Crystal  Space group  System  lab value  Method  Result
Sc2PBr3  P4/mmm  -  -  GGA-PBE  E_f -1.33 eV atom⁻¹
HfSn3O6  P4/mmm  -  -  LDA  computed bandgap energy 1.79 eV
γ-gallium selenide  R3m  +1.5% equibiaxial strain in (0001)  unstrained GaSe (R3m): band gap = 2.0 eV  GW (G₀W₀@PBE)  computed direct gap E_g,dir 1.288 eV
SnGe2SiO8  Cmm2  -  -  PET-MAD-S 1.6 (machine-learned potential)  compression modulus 243 GPa